DFT results

Compound & Symmetry & Theory & V/N [Å^3/atom] & experiment \\
\hline
Br$_{6}$CaMg$_{2}$ & C2/m, No. 12 & r2SCAN+rVV10 & 28.5 & - \\
La$_{6}$Rh$_{3}$Te & P2$_{1}$/m, No. 11 & r²SCAN & 30.7 & - \\
Bi$_{2}$Se$_{4}$V & C2/m, No. 12 & r2SCAN+rVV10 & 26.0 & - \\
ZrIrPtCu & Pmmm & r²SCAN & 15.3 & - \\
Cs3CuF7 & P4/mbm & r²SCAN & 19.4 & - \\
AlSiZr & Cmcm, No. 63 & r²SCAN & 16.9 & - \\
MgSc$_{5}$Zr$_{2}$ & P-1, No. 2 & r²SCAN & 24.1 & - \\
RhV$_{5}$W$_{4}$ & P4/mmm, No. 123 & r²SCAN & 14.3 & - \\
Rb3PtH5 & P4/mbm & r²SCAN & 19.8 & - \\
Li4Ca3Mn2N6 & C2/m & r²SCAN & 11.4 & - \\
As$_{2}$BaIrNi & I-4m2, No. 119 & r²SCAN & 20.8 & - \\
AgSi$_{4}$Zr$_{4}$ & C2/m, No. 12 & r²SCAN & 17.6 & - \\
C₁₀H₁₀AuN₂S₈ & P1̄, triclinic & r2SCAN+rVV10 & 13.1 & volume = 13.30 Å³/atom (150 K, diffraction) \\
Cs2RbSn2I7 & I4/mmm & r2SCAN+rVV10 & 48.6 & - \\
C$_{9}$H$_{5}$N$_{3}$ & P2$_{1}$/c, No. 14 & r2SCAN+rVV10 & 10.3 & - \\
FeRhSb6 & C2/m & r²SCAN & 24.8 & - \\
BBaScSe$_{4}$ & P2$_{1}$/m, No. 11 & r²SCAN & 24.3 & - \\
Mg6RhSn2 & P-62m & r²SCAN & 20.9 & - \\
AgBr$_{6}$Mn & C2/m, No. 12 & r2SCAN+U+rVV10 & 28.9 & - \\
Ca4LaY3Se8 & R-3m & r2SCAN+rVV10 & 25.1 & - \\
LaPtSb & P6$_{3}$mc, No. 186 & r2SCAN+rVV10 & 25.1 & - \\
Ag$_{4}$In$_{2}$LaMg & R-3m, No. 166 & r²SCAN & 21.7 & - \\
CaFe2Al2C & P4/mmm & r²SCAN & 14.5 & - \\
CaLaN & P4/nmm, No. 129 & r2SCAN+rVV10 & 24.6 & - \\